Simulation summary

Task: estimate the DFT (PBEsol) result for rock-salt GeC (space group Fm-3m).
Answer: near-Fermi-level density of states (DOS, window half-width ≈ 0.2 eV) 0.423 states/eV per atom and average band velocity magnitude at E_F 6.998 10⁵ m/s

Task: estimate the DFT (PBE) result for Sn2Cd2Se3Te (space group Pmmm) (+1.5% biaxial strain in the (001) plane).
Answer: near-Fermi-level density of states (DOS, window half-width ≈ 0.2 eV) 0.193 states/eV per atom, strain energy 2.968 meV atom⁻¹ and avg. in-plane stress (+ = tension) 1.199 GPa

Task: estimate the SevenNet-0 (machine-learned potential) result for InGa2AlSb4 (space group Pmm2) (-0.75% biaxial strain in the (100) plane).
Answer: cell volume per atom 31.5 Å^3/atom

Task: estimate the DFT (PBEsol) result for ordered ZnSe0.5Te0.5 (space group P3m1).
Answer: unit-cell parameter a 4.135 Å, unit cell dimension c 6.796 Å, theoretical density 5.566 g/cm3 and average distance from each atom to its closest neighbor 2.491 Å

Task: estimate the DFT (PBEsol) result for GaAl2B3Sb6 (space group P3m1).
Answer: E_form 0.31 eV/atom

When Ni3Fe (Pm-3m) is measured, the C12 is 148 GPa (298 K), the C44 is 124 GPa (298 K) and the ordered moment is 2.99 μB (Cu3Au type, for Fe, ordered state).
Task: estimate the DFT (PBEsol) result for L12 Ni3Fe (space group Pm-3m).
Answer: C12 180.0 GPa, C44 148.0 GPa, largest atomic spin magnetic moment 2.816 μ_B, Poisson's ratio ν_H in the Hill approximation 0.293, polycrystalline longitudinal elastic wave velocity v_l 6.410 km s⁻¹ and transverse sound velocity v_t of the polycrystalline aggregate 3.471 km s⁻¹

Q: What does DFT (PBEsol) give for Pb2ZrSnO6 (space group Pmm2)?
A: The maximum distance from Zr to its first-shell neighbors is 2.213 Å.

Q: What does DFT (LDA) give for Li4WO4 (space group I4/mmm)?
A: The calculated band gap E_g is 0.36 eV.

As measured, CdTiO3 (Pna21) has a volume of 11.03 Å³/atom (diffraction).
Q: What does MACE-MPA-0 (machine-learned potential) give for CdTiO3 (space group R3c)?
A: The cell volume per atom is 11.8 Å^3/atom.

Q: What does LDA+SOC give for Si2GeSn (space group P3m1) (at 1 GPa) (remark: without LO-TO splitting)?
A: The ω_max(Γ) is 456 cm^-1.

Q: What does DFT (PBEsol) give for Al4SbAs3 (space group Pmm2)?
A: The lowest ω_opt(Γ) (< 0 if imaginary) is 64.95 cm^-1.

Task: estimate the EAM (force field) result for WMo5 (space group P2/m) (-1.5% uniaxial strain along [100]).
Answer: strain energy 3.674 meV atom⁻¹ and uniaxial stress (tension positive) -5.090 GPa

Q: What does DFT (r2SCAN) give for Ba2TiSnO6 (space group P4/mmm) (-1% biaxial strain in the (110) plane)?
A: The (110) out-of-plane strain is 0.706 %.

Task: estimate the DFT (PBE) result for ordered Mg0.2Zn0.8S (space group R3m) (+0.5% biaxial strain in the (0001) plane).
Answer: unit-cell parameter a 3.901 Å, unit cell dimension c 47.56 Å, theoretical density 3.546 g/cm3, average distance from each atom to its closest neighbor 2.369 Å, shortest bond length from Mg to its first coordination sphere 2.417 Å and maximum distance from Mg to its first-shell neighbors 2.469 Å

Q: What does MACE-MPA-0 (machine-learned potential) give for InVP2Cl2 (space group P-6m2) (remark: doubtful: it includes the strain energy of another functional's geometry)?
A: The E_form is -0.45 eV/atom.

Q: What does vdW-DF give for HfZrTi2Si4 (space group Pmmm) (at 5 GPa)?
A: The near-Fermi-level density of states (DOS, window half-width ≈ 0.2 eV) is 0.525 states/eV per atom.